First-principles data

Task: estimate the HSE06+D3 result for IBr [#63] (in the unit cell of ICl).
Answer: calculated band gap 2.52 eV

Q: What does DFT-LDA give for CuSiP2 [#122]?
A: The calculated band gap is 0.00 eV.

Q: What does HSE06 hybrid DFT give for AgAu5Ga2 [I4/mmm] (remark: doubtful: it relaxed to a cell whose proportions differ from the given one's by over 8%)?
A: The calculated band gap is 0.00 eV.

Q: What does DFT (PBEsol) give for NiMoO3 [#148] ((0001) in-plane biaxial strain of -2%)?
A: The calculated band gap is 0.00 eV.

Q: What does HSE12 give for CaLaCdCu [F-43m]?
A: The calculated band gap is 0.00 eV.

Task: estimate the SCAN result for CuAu-ordered CuInS2 [P-4m2] (+2% biaxial strain in the (100) plane) (remark: doubtful: the gap is so narrow that the bands may be crossed or inverted).
Answer: calculated band gap 0.12 eV
In the lab, unstrained CuInS2 (tetragonal, I-42d) shows a band gap of 1.5 eV (direct).

Task: estimate the HSE06 hybrid DFT result for Cu2Al3 [#164].
Answer: calculated band gap 0.00 eV

Task: estimate the optB86b-vdW result for Sr2Fe2OS2Cl2 [#139] (+1% strain applied along the [001] axis).
Answer: calculated band gap 0.00 eV

Q: What does r2SCAN meta-GGA give for Ba3Sr3P3ICl2 [#8] ((001) in-plane biaxial strain of -3.6%)?
A: The calculated band gap is 1.48 eV.

Task: estimate the HSE03 result for CrRh2Sn [#139] (uniaxial [110] strain of +2%, laterally clamped).
Answer: calculated band gap 0.00 eV

Q: What does r2SCAN meta-GGA give for InGa3As3N [Pm] (+1.2% uniaxial strain along [001])?
A: The calculated band gap is 0.00 eV.

Q: What does DFT (PBEsol) give for Ga2AlPTe3 [#8] (remark: doubtful: the gap is so narrow that the bands may be crossed or inverted)?
A: The calculated band gap is 0.11 eV.

Task: estimate the r2SCAN meta-GGA result for Cd3Sc3As3SeS2 [Cm].
Answer: calculated band gap 1.87 eV

Q: What does DFT-LDA give for TiAuGa [F-43m] (on the lattice of HfAuGa)?
A: The calculated band gap is 0.58 eV.

Task: estimate the HSE12 result for CaZrCo2 [P4/mmm].
Answer: calculated band gap 0.00 eV

Q: What does PBEsol+D3 give for CaLa2Se4 [Fd-3m]?
A: The calculated band gap is 2.17 eV.

Q: What does GW (G0W0@r2SCAN) give for Al6P2AsSb3 [P3m1]?
A: The calculated band gap is 1.23 eV.

Task: estimate the sX-LDA result for Al2S2Se [#109].
Answer: calculated band gap 3.40 eV

Task: estimate the mBJ result for ordered Mg0.75Zn0.25O [#65] ((001) in-plane biaxial strain of +1%).
Answer: calculated band gap 5.21 eV

Q: What does r2SCAN meta-GGA give for YVN2 [#194] (remark: doubtful: the gap is so narrow that the bands may be crossed or inverted)?
A: The calculated band gap is 0.04 eV.

Q: What does HSE06 hybrid DFT give for Zr3Te [Pm-3m] (on the lattice of Ti3Te)?
A: The calculated band gap is 0.00 eV.

Q: What does HSE06 hybrid DFT give for NaLiSn2Br6 [R3]?
A: The calculated band gap is 3.62 eV.

Task: estimate the HSE06 hybrid DFT result for chalcopyrite-type ZnSiP2.
Answer: calculated band gap 2.03 eV
In the lab, it shows a band gap of 2.07 eV (experimental pseudodirect gap quoted from Landolt-Börnstein).

Q: What does DD-RSH-CAM give for ordered NaCd0.5Zn1.5Al0.5Ga0.5S4 [#1] (in the unit cell of Ag2CdZn3AlGaS8)?
A: The calculated band gap is 4.57 eV.

Task: estimate the r2SCAN meta-GGA result for ordered Sn0.1Si0.4Ge0.5 [#44].
Answer: calculated band gap 0.46 eV

Task: estimate the SCAN result for KScO2 [#194] (in the unit cell of RbScO2).
Answer: calculated band gap 4.18 eV

Q: What does HSE06 hybrid DFT give for Ti3Cu [#223] (in the unit cell of Ti3Au)?
A: The calculated band gap is 0.00 eV.

Task: estimate the evGW0@r2SCAN result for Al7N3Sb4 [#146] (in the unit cell of Ga7N3Sb4).
Answer: calculated band gap 1.37 eV

Task: estimate the PBEsol+DMFT result for FeCu4S4 [#121] (+1% strain applied along the [001] axis).
Answer: calculated band gap 0.00 eV

Task: estimate the DFT-LDA result for HgAl4As4Se [#160].
Answer: calculated band gap 0.83 eV

Q: What does HSE06 hybrid DFT give for Fr2MgH4 [#139]?
A: The calculated band gap is 3.67 eV.

Q: What does evGW0@r2SCAN give for CdAlSiN3 [#4]?
A: The calculated band gap is 3.54 eV.